Calculated properties

trigonal TiTaC (P3m1, #156); DFT-PBE (remark: doubtful: the cell is unstable against strain in DFT); c11: 403.1 GPa; c12: 100.1 GPa; c13: 86.33 GPa; c33: 377.4 GPa; c44: -55.64 GPa
hexagonal NaZnP (P63mc, #186), on the lattice of NaSnP; BLYP (remark: doubtful: so small a gap may close between the k-points); calculated band-gap energy: 0.03 eV
tetragonal Ba2AlTaO6 (P4/mmm, #123), +2% biaxial strain in the (001) plane; DFT-PBEsol; unit-cell parameter a: 4.082 Å; cell parameter along the c axis: 7.882 Å; D_calc: 7.316 g/cm^3; avg. NN distance rNN: 2.144 Å; minimum first-shell distance around Al: 1.982 Å; maximum first-shell Al–neighbour separation r_max: 2.041 Å
orthorhombic GaAl2N3 (C222, #21), +1% biaxial strain in the (100) plane; DFT (r2SCAN); maximum first-shell N–neighbour separation r_max: 1.959 Å; strain perpendicular to the (100) plane: -1.120 %
orthorhombic LiLaCdAs2 (Pmmm, #47), at 5 GPa; SevenNet-0 (machine-learned potential) (remark: doubtful: it relaxed to a cell whose proportions differ from the given one's by over 8%); volume: 20.9 Å³/atom
orthorhombic TiTaO4 (Cmmm, #65); optB88-vdW; net magnetization: 0.11 μ_B/atom
monoclinic AuAgPb3 (C2, #5); DFT (r2SCAN); volume: 26.3 Å³/atom
Hf2V (P-3m1), +2% biaxial strain in the (0001) plane, other dimensions held; SevenNet-0 (machine-learned potential) (remark: doubtful: it relaxed to a cell whose proportions differ from the given one's by over 8%); energy relative to the unstrained structure: 11.76 meV atom⁻¹; mean biaxial stress (tension positive): 4.616 GPa
monoclinic TiIr2PtSi4 (Pm, #6), -3% uniaxial strain along [010], other dimensions held; DFT (r2SCAN); density of states N(E) averaged over approximately EF ± 0.2 eV: 0.444 states/eV per atom; energy relative to the unstrained structure: 11.82 meV atom⁻¹; applied uniaxial stress (σ > 0 for tension): -8.273 GPa
orthorhombic Mn7Zn5B3 (Pmma, #51); DFT-PBE; net magnetization: 1.00 μ_B/atom
trigonal Ga2BAl3N6 (P31m, #157); DFT (LDA); calculated smallest valence-to-conduction band gap at the same k-point: 3.425 eV
hexagonal PdNi (P-6m2, #187), +2.25% biaxial strain in the (10-10) plane; MEAM (force field); energy relative to the unstrained structure: 11.20 meV atom⁻¹; mean biaxial stress (tension positive): 5.797 GPa
tetragonal CdHgSe2 (P-4m2, #115); DFT-PBE; bulk modulus: 44 GPa
rhombohedral Al2NAs (R3m, #160); DFT (LDA); density of states N(E) averaged over approximately EF ± 0.2 eV: 0.183 states/eV per atom; Fermi velocity averaged over the Fermi surface: 4.960 10⁵ m/s
zincblende CdO; MACE-MPA-0 (machine-learned potential) (remark: without LO-TO splitting); highest phonon wavenumber at q = 0 (without LO–TO splitting): 309 cm-1; vs measured: CdO (rocksalt, Fm-3m): highest zone-centre phonon = 262 cm⁻¹ (infrared measurements)
ilmenite TiFeO3 (R-3); HSEsol; net magnetization: 0.80 μ_B/atom